Formula & Symmetry & Case & observed & Functional & Remark & Result \\
\hline
ZrBr4 & P2/c, monoclinic & using the ZrCl4 cell parameters & - & HSE06@PBE & - & theoretical smallest direct gap 3.687 eV \\
NiMn & P-6m2, hexagonal & - & NiMn (P4/mmm): volume = 11.89 Å³/atom (diffraction) & MACE-MPA-0 (machine-learned potential) & - & volume 11.0 Å³/atom \\
Pb2HfTiO6 & Pmm2, orthorhombic & -0.8% (001) biaxial strain & - & MACE-MPA-0 (machine-learned potential) & - & energy relative to the unstrained cell 1.000 meV/atom; mean in-plane stress, positive in tension -1.356 GPa \\
BaB2ZrO6 & R-3, rhombohedral & - & - & r2SCAN & - & mean electron mass 1.39 m_e \\
ZrSnSe4 & P2/m & on the lattice of TiSnSe4 & - & PBEsol & - & theoretical band gap 0.00 eV \\
TiNbN2 & R-3m, rhombohedral & - & - & LDA & doubtful: it includes the strain energy of another functional's geometry & energy of formation -1.82 eV/atom \\
BaSO3 & P2_1/m, monoclinic & - & - & PBEsol & - & theoretical smallest direct gap 4.308 eV \\
Sn2Re2SeTe7 & P3m1, trigonal & - & - & r²SCAN+rVV10 & - & density 7.882 g/cm³; mean distance to the nearest neighbour 2.829 Å; lattice constant a 3.687 Å; lattice constant c 28.32 Å; mean distance from the Sn site to its 6 nearest neighbours 3.007 Å \\
D88 Zr5Si3 & - & - & - & PBE & - & density of states within about 0.4 eV of the Fermi level 0.509 states/eV per atom \\
BaPbSn2O6 & P4/mmm & - & - & LAK & - & theoretical band gap 2.23 eV \\
Ba2ZrPbO6 & P4/mmm & - & - & GW (G0W0@PBE) & - & theoretical smallest direct gap 1.311 eV \\
α-WO3 & P4/nmm, tetragonal & - & WO3 (P21/c): smallest direct gap = 3.5 eV (direct optical gap, photoelectrochemical) & WC & - & theoretical smallest direct gap 0.523 eV \\
MgCdSe2 & R3m, rhombohedral & - & - & PBE+D3(BJ) & - & theoretical band gap 1.12 eV \\
LiFeC2O6 & R32, rhombohedral & uniaxial strain ∥ [0001]: -0.75% & - & PBE & - & net moment 0.50 μB/atom \\
Hf2ZrC2N & P3m1, trigonal & +1.2% (0001) biaxial strain & - & PBE & - & volume 12.7 Å³/atom \\
LiGaTe2 & - & 2D sheet, using the InGaTe2 cell parameters & - & PBEsol & - & height between the outermost atoms 5.245 Å \\
InAlSe3 & P6_3/mmc, hexagonal & - & - & LDA & doubtful & density of states within about 0.2 eV of the Fermi level 0.012 states/eV per atom \\
cubic Mn3Ga & Fm-3m, cubic & spins antiparallel between neighbouring (110) planes & - & PBEsol & - & volume 11.4 Å³/atom \\
WN & P63/mmc & - & - & PBE & - & density of states within about 0.2 eV of the Fermi level 0.409 states/eV per atom \\
Si2N2O & Cmc2_1, orthorhombic & uniaxial strain ∥ [001]: -1% & - & HSE06@PBE & - & theoretical band gap 6.57 eV \\
In2Ga3AlP6 & Cm & +1.6% biaxial strain in the (100) plane & - & PBEsol & - & lattice constant a 20.29 Å; lattice constant b 4.001 Å; lattice constant c 6.597 Å; density 4.043 g/cm³; mean distance to the nearest neighbour 2.398 Å; shortest distance from P to its first shell of neighbours 2.329 Å \\
Al2Pt & Fm-3m, cubic & using the Al2Cu cell parameters & - & r2SCAN & - & density of states within about 0.2 eV of the Fermi level 0.358 states/eV per atom; mean Fermi velocity 10.60 10⁵ m/s; shear modulus (Hill average) 46.04 GPa; Young's modulus (Hill average) 128.5 GPa; elastic constant C11 259.0 GPa; elastic constant C12 178.4 GPa \\
zinc-blende InP & F-43m & -2.25% uniaxial strain along [110] & unstrained InP (zinc blende, F-43m): highest zone-centre phonon = 305 cm⁻¹ (single crystal, 300 K, Raman scattering) & PET-OMat-S (machine-learned potential) & without LO-TO splitting & top optical phonon 290 cm-1 \\
L12 TiNi3 & Pm-3m & - & TiNi3 (hexagonal, P63/mmc): formation enthalpy = -139.3 kJ/mol (298 K) & SevenNet-0 (machine-learned potential) & - & energy of formation -0.48 eV/atom \\
Zr4Al3C6 & P6_3/mmc, hexagonal & uniaxial strain ∥ [11-20]: +2% & - & PET-OMat-S (machine-learned potential) & - & volume 12.6 Å³/atom \\
WMoS4 & P-6m2, hexagonal & uniaxial strain ∥ [1-100]: +1% & unstrained WMoS4 (alloy, P63/mmc): band gap = 1.4 eV (photoluminescence at ambient conditions) & PBE0@PBE & - & theoretical band gap 1.93 eV \\
MnNbO4 & Cmmm, orthorhombic & - & - & PBE & not the ground state & net moment 0.67 μB/atom \\
CoPtGeSi & Pmm2, orthorhombic & - & - & WC & - & net moment 0.06 μB/atom \\
Hf2SnO6 & Immm, orthorhombic & - & - & PBE & - & density 9.541 g/cm³; mean distance to the nearest neighbour 2.194 Å; lattice constant a 3.564 Å; lattice constant b 5.101 Å; lattice constant c 10.95 Å; mean distance from the Sn site to its 8 nearest neighbours 2.217 Å \\
NiSi2 & Fm-3m & - & - & SevenNet-0 (machine-learned potential) & - & lowest optical phonon at the zone centre (negative if imaginary) 210.3 cm⁻¹ \\
Mg2ZnO3 & Immm, orthorhombic & - & - & MACE-MPA-0 (machine-learned potential) & - & volume 9.8 Å³/atom \\
zinc-blende AlSb & - & - & static permittivity = 11 (300 K) & PBE & doubtful & static permittivity 13.4 \\